InGaSc₂O₆ [#146] by SevenNet-l3i5 (machine-learned potential) → heat of formation -2.6 eV/atom
In₃GaSe₃S [#8], 2D sheet, 1 layer by PBE+D3(BJ) → heat of formation -0.5 eV/atom
Cu3AgBr4 [P-43m] by GGA-PBEsol → heat of formation -0.3 eV/atom
TaNbC₂ [#12] by PET-OMAD-S (machine-learned potential) → heat of formation -0.7 eV/atom
MgSnO₃ (magnesium metastannate) [#155] by r2SCAN+D3(BJ) → heat of formation -2.4 eV/atom
MgZnCl4 [P2/m] by PBE+D3 (remark: doubtful: it includes the strain energy of another functional's geometry) → heat of formation -1.6 eV/atom
ZrSnSi₂O₈ [#8] by SevenNet-l3i5 (machine-learned potential) → heat of formation -2.5 eV/atom
InGa₃As₃Sb [#8] by GGA-PBE (remark: doubtful: it includes the strain energy of another functional's geometry) → heat of formation -0.2 eV/atom
Zr₂N₂ClBr [#160] by SCAN (remark: doubtful: it includes the strain energy of another functional's geometry) → heat of formation -2.1 eV/atom
GaAl₂N₃ [#8] by PBE+D3 → heat of formation -1.2 eV/atom
alpha-cristobalite SiO2 [P41212] by PBE+D3(BJ) (remark: doubtful: it includes the strain energy of another functional's geometry) → heat of formation -2.7 eV/atom [observed: formation enthalpy = -909 kJ/mol (α-cristobalite, 298 K)]
Nb₃Co₃Ni₅ [#8] by GGA-PBEsol (remark: doubtful: it includes the strain energy of another functional's geometry) → heat of formation -0.2 eV/atom
Nb₃AsP₂ [#44] by GGA-PBE (remark: doubtful: it includes the strain energy of another functional's geometry) → heat of formation -0.9 eV/atom
Ge2SSe [Pmc21] by SCAN (remark: doubtful: it includes the strain energy of another functional's geometry) → heat of formation -0.2 eV/atom
Sn₃Ge₅ [#215] by GGA-PBE → heat of formation 0.0 eV/atom
Na₂Ag₄NbBiTe₈ [#38] by r²SCAN (remark: doubtful: it includes the strain energy of another functional's geometry) → heat of formation -0.3 eV/atom
ZnSnAsSb [R3m] by PW91 (remark: doubtful: it includes the strain energy of another functional's geometry) → heat of formation 0.0 eV/atom
GeC5Si2 [Cm] by GGA-PBE → heat of formation 0.3 eV/atom
Ca3Ag3AsP2 [P-62m] by r²SCAN → heat of formation -0.9 eV/atom
InGaS₂ [#160], 2D sheet, 1 layer by rev-vdW-DF2 → heat of formation -0.6 eV/atom
TaW₂Si₆ [#69] by GGA-PBE → heat of formation -0.4 eV/atom
In2Ga2AsSb3 [Amm2] by MACE-MPA-0 (machine-learned potential) → heat of formation -0.2 eV/atom
HfTiN [Cmmm] by MACE-MPA-0 (machine-learned potential) → heat of formation -1.3 eV/atom
MgV₂O₆ (magnesium metavanadate) [#12] by LDA → heat of formation -2.8 eV/atom [observed: formation enthalpy = -2200 kJ/mol (298 K, Kubaschewski's thermochemical tables)]